DFT (PBE) run on ordered Sn0.5Si0.5O2 in Cmmm, +1.6% biaxial strain in (100), no Poisson relaxation finished: ε(0) = 17
DFT (PBEsol) run on tetragonal strontium hafnium oxide finished: ε(0) = 35 [measured: SrHfO3 (Pnma): static permittivity = 28 (single crystal)]
AM05 run on rock-salt BaSe in Fm-3m, +3.6% uniaxial strain along [111] finished: ε(0) = 15 [measured: unstrained BaSe (Fm-3m): static permittivity = 10.7]
PBE+D3(BJ) run on SnCl4 in P2/c finished: ε(0) = 8
DFT (PBEsol) run on LuGaO3 in P3m1 finished: ε(0) = 14
DFT (PBEsol) run on rocksalt calcium monoselenide, +1.12% shear deformation between [001] and [110] finished: ε(0) = 12 [measured: unstrained CaSe (Fm-3m): static permittivity = 7.8]
DFT (PBE) run on disodium peroxide in P-62m finished: ε(0) = 6
DFT (r2SCAN) run on Tl3SbS3 in R3m, +1.5% uniaxial strain along [11-20] finished: ε(0) = 21
DFT (PBEsol) run on HfO2 in P42/nmc finished: ε(0) = 61 [measured: HfO2 (phase not stated): static permittivity = 25 (298 K)]
DFT (PBEsol) run on Mg2ZnO3 in P-3m1, -1.5% [0001] uniaxial strain, lateral dimensions fixed finished: ε(0) = 13
DFT (PBEsol) run on zincblende cadmium monosulfide in F-43m (remark: doubtful) finished: ε(0) = 10 [measured: CdS (wurtzite, zincblende): static permittivity = 8.9 (300 K)]
DFT (PBEsol) run on ZnTe in F-43m, -4.5% uniaxial strain along [110] (remark: doubtful) finished: ε(0) = 11 [measured: unstrained ZnTe (zincblende, F-43m): static permittivity = 10.4]
DFT (PBEsol) run on zinc-blende ZnS in F-43m, +2.4% biaxial strain in the (001) plane finished: ε(0) = 9 [measured: unstrained ZnS (sphalerite, F-43m): static permittivity = 8.3 (at 10^12 Hz)]
DFT (PBEsol) run on MgHgS2 in P-4m2 (remark: doubtful) finished: ε(0) = 12
DFT (PBE) run on double perovskite strontium aluminum tantalate in Fm-3m finished: ε(0) = 27 [measured: static permittivity = 12]
DFT-LDA run on ordered AlP0.5As0.5 in P3m1, biaxially strained by -1% in the (0001) plane finished: ε(0) = 11
DFT (PBEsol) run on baria in Fm-3m, at the lattice parameters of SrO (remark: doubtful) finished: ε(0) = 33 [measured: unstrained BaO (cubic): static permittivity = 34 (at 1 MHz)]
DFT (PBEsol) run on BaSrTi2O6 in Cm, +3% biaxial strain in the (001) plane (remark: doubtful) finished: ε(0) = 47 [measured: unstrained Ba0.5Sr0.5TiO3 (alloy, cubic, Pm-3m): static permittivity = 1182 (ceramic, 298 K, at 1 kHz, submicron grains)]
DFT (PBE) run on rhombohedral potassium hexafluoroarsenate(V) finished: ε(0) = 7
DFT (PBEsol) run on rocksalt common salt finished: ε(0) = 6 [measured: static permittivity = 5.89]
DFT (PBEsol) run on thorium titanate in C2/c finished: ε(0) = 34
DFT (PBE) run on NaAgClBr in R3m, biaxially strained by +2% in the (0001) plane finished: ε(0) = 12
DFT (PBEsol) run on GaScO3 in R32 finished: ε(0) = 19
DFT (PBE) run on zincblende gallium mononitride, pressure: 4.5 GPa finished: ε(0) = 11 [measured: GaN (zincblende, F-43m) at ambient pressure: static permittivity = 9.4 (300 K)]